Simulation summary

Q: What does RPBE give for beta-B2O3 (space group Cmc21) (compare: structure)?
A: The V0 (RPBE) is 7.84 A^3/atom and the RPBE enthalpy of formation ΔHf at 0 K is -2.164 eV per atom.
In the lab, B2O3 (P3121) shows a volume of 9.05 Å³/atom (diffraction). In the lab, B2O3 (hexagonal, P3121) shows a formation enthalpy of -1273.5 kJ/mol (298 K).

Task: estimate the r2SCAN+rVV10 result for monoclinic Ti₃NbP₅ (titanium niobium phosphide) (space group P2₁/m).
Answer: atomic volume 16 A^3/atom

Q: What does r²SCAN give for the (11-3) surface of Ca3TbAlTi3O12 (space group Pc)?
A: The surface energy is 1.4 J/m².

Q: What does HSE give for trigonal MgAl₂SbAsSe₄ (space group P3m1)?
A: The calculated bandgap is 0.1 eV.

Task: estimate the r²SCAN result for rhombohedral ScRhW₃O₁₂ (scandium rhodium tungsten oxide) (space group R3̄).
Answer: density 4.73 g/cm³, formation energy ΔEcp relative to the most competing phases 38 meV/atom and cohesive energy 6.28 eV per atom

Task: estimate the r2SCAN+U result for monoclinic Sr₂BiFeO₆ (strontium bismuth iron oxide) (space group P2₁/c).
Answer: enthalpy of formation -2.2 eV per atom

Task: estimate the r²SCAN result for orthorhombic Sr₂Ag₂O₃ (strontium silver oxide) (space group Pmmn).
Answer: enthalpy of formation -1.8 eV per atom

Task: estimate the r²SCAN result for the (0001) surface of hexagonal NaCdP (sodium cadmium phosphide) (space group P6₃/mmc) (remark: may be polar).
Answer: surface energy 0.7 J/m²

Task: estimate the r²SCAN result for YScFe2Si2 (space group P4/nmm).
Answer: density 4.89 g/cm³, formation energy ΔEcp relative to the most competing phases 46 meV/atom, cohesive energy 5.04 eV per atom and density of states at the Fermi level 0.54 per eV per atom

Task: estimate the r²SCAN result for tetragonal Ba-Mg-Sn compound BaMg₂Sn (space group P4/nmm).
Answer: enthalpy of formation -0.5 eV per atom

Task: estimate the r²SCAN result for tetragonal V-Ga-Sn compound V₂GaSn (space group P4/mmm).
Answer: maximum atomic magnetic moment μ_max 2.43 Bohr magnetons and min(E_non-FM) − EFM -289 meV per magnetic atom

Q: What does r2SCAN+rVV10 give for Sr2RuIO6 (space group R-3)?
A: The density is 5.42 g/cm³, the formation energy ΔEcp relative to the most competing phases is 51 meV/atom and the cohesive energy is 4.80 eV per atom.